DFT results

DFT (LDA) gives Hf₂Nb₂C₃N (R3m) a density of states within about 0.2 eV of the Fermi energy of 0.333 states/eV per atom.
DFT-PBEsol predicts that intermetallic TiTaCo₈Cu₂ (R3m) (-2% uniaxial strain along [0001]) has a calculated band gap E_g of 0.0 eV.
PET-OMat-S (machine-learned potential) predicts that ruthenium platinum cobalt silicide (RuPtCo₄Si₆) (I4̄2m) (remark: without LO-TO splitting) has a maximum zone-center phonon frequency (no LO-TO splitting) of 396 cm⁻¹.
PET-MAD-S 1.6+D3(BJ) (machine-learned potential) predicts that Ba2TiSnO6 (P4/mmm) (at 4 GPa) has a cell volume per atom of 13 Å3/atom.
HSE06@PBE predicts that auric oxide (Fdd2) (at 4 GPa) has a calculated band gap E_g of 2.5 eV.
DFT-PBEsol gives ordered Hf₀.₅Zr₀.₅Mo₂ (F4̄3m) a cell volume per atom of 18 Å3/atom.
rSCAN predicts that ordered InP₀.₈As₀.₂ (R3m) (+3% biaxial strain in the (0001) plane) has a calculated minimum direct band gap of 0.278 eV.
DFT-PBE predicts that intermetallic Pd₅AuSn₂ (Amm2) (at 4 GPa) has a density of states within about 0.2 eV of the Fermi energy of 0.360 states/eV per atom.
DFT-r2SCAN gives caesium arsenide (Fm3̄m) a direction-averaged hole mass m_h (harmonic mean) of 0.850 m₀.
rev-vdW-DF2 gives ordered MoSe₀.₅Te₁.₅ (P3m1) (remark: doubtful: it includes the strain energy of another functional's geometry) an E_form of -0.3 eV/atom.
DFT-PBEsol predicts that ordered Ta₁.₆Nb₀.₄C (C2/m) has a shortest Ta–X distance (X in the first shell) of 2.173 Å and a maximum distance from Ta to its first-shell neighbors of 2.180 Å.
DFT (LDA) predicts that silver(I,III) oxide (P4₂/mmc) (+1.5% biaxial strain in the (001) plane, other dimensions held) has a lowest optical-branch frequency at the BZ center (negative for an imaginary mode) of 122.9 cm⁻¹.
DFT-PBE gives HfTiO4 (I-4m2) (remark: without LO-TO splitting) a maximum zone-center phonon frequency (no LO-TO splitting) of 660 cm⁻¹.
MEAM (force field) predicts that intermetallic Ti₃Ni₄ (R3̄) (+3.38% shear strain between [11-20] and [1-100]) has an elastic strain energy of 2.326 meV atom⁻¹ and a shear stress of 1.776 GPa.
DFT-PBEsol gives La2ScAlO6 (R-3) (+1% uniaxial strain along [1-100], other dimensions held) a calculated minimum direct band gap of 4.116 eV.
PET-OMat-S (machine-learned potential) predicts that LaYO3 (P3m1) (-3.6% biaxial strain in the (0001) plane, other dimensions held) has an elastic strain energy of 45.32 meV atom⁻¹ and a mean in-plane stress σ_∥ (positive = tensile) of -14.37 GPa.
DFT-PBE gives ordered Hg₀.₅Cd₀.₅Se₀.₅Te₀.₅ (P3m1) (on the lattice of HgZnSeTe) a calculated band gap E_g of 0.0 eV.
CHGNet 0.3.0 (machine-learned potential) gives rhombohedral ScCuO₂ a cell volume per atom of 13 Å3/atom. In experiments on it, the volume is 12.75 Å³/atom (diffraction).
DFT (LDA) gives CuSbF₄ (Cmmm) (at 6 GPa) a calculated band gap E_g of 0.0 eV.
GLLB-SC predicts that barium magnesium niobate (P3̄m1) (at 10 GPa) has a calculated minimum direct band gap of 5.406 eV.
DFT-PBEsol gives ordered In₀.₅Ga₀.₅N (P3m1) (+3.6% shear strain between [0001] and [1-100]) (remark: without LO-TO splitting) a maximum zone-center phonon frequency (no LO-TO splitting) of 645 cm⁻¹.
PET-OMAD-S (machine-learned potential) gives ordered Hg₀.₅Zn₀.₅Te (R3m) (+3% biaxial strain in the (0001) plane) a lowest optical-branch frequency at the BZ center (negative for an imaginary mode) of 27.30 cm⁻¹.
MACE-MPA-0 (machine-learned potential) predicts that an atomically thin sheet of GeSb₂STe₃ (-1.6% uniaxial strain along a shortest lattice vector) has an elastic strain energy of 1.121 meV atom⁻¹ and a uniaxial stress (tension positive) of -1.024 N/m.
DFT-PBEsol gives TaNbCN (P6̄m2) (+2% biaxial strain in the (0001) plane, other dimensions held) an avg. NN distance r_NN of 2.238 Å, a shortest Nb–X distance (X in the first shell) of 2.238 Å and a maximum distance from Nb to its first-shell neighbors of 2.288 Å.
PET-OMAD-S (machine-learned potential) predicts that hafnium tungsten oxide (HfWO₅) (I4mm) (at 10 GPa) has a cell volume per atom of 17 Å3/atom.
SCAN gives CsCl-type MnPd (+1.5% biaxial strain in the (001) plane) a density of states within about 0.4 eV of the Fermi energy of 0.423 states/eV per atom.
MACE-MPA-0 (machine-learned potential) predicts that PbHg₃Se₂Te₂ (Cm) has a cell volume per atom of 37 Å3/atom.
SevenNet-0 (machine-learned potential) predicts that orthorhombic magnesium silicon nitride (Pna2₁) has a cell volume per atom of 11 Å3/atom.
PBEsol+U gives Mg3Zn2CdS3Se3 (P31m) (+2.4% uniaxial strain along [0001]) a m_e* of 0.16 m₀.
DFT-r2SCAN predicts that Ni₃SeO₆ (R3) (remark: not the ground state) has a lowest optical-branch frequency at the BZ center (negative for an imaginary mode) of 174.6 cm⁻¹.
PBE+D3(BJ) gives AgSbCl4 (C2/m) (+1% biaxial strain in the (100) plane) (remark: doubtful) a direction-averaged hole mass m_h (harmonic mean) of 2.183 m₀.
GFN1-xTB (tight binding) gives PbSi₇C₈ (P3m1) a lowest optical-branch frequency at the BZ center (negative for an imaginary mode) of 59.46 cm⁻¹.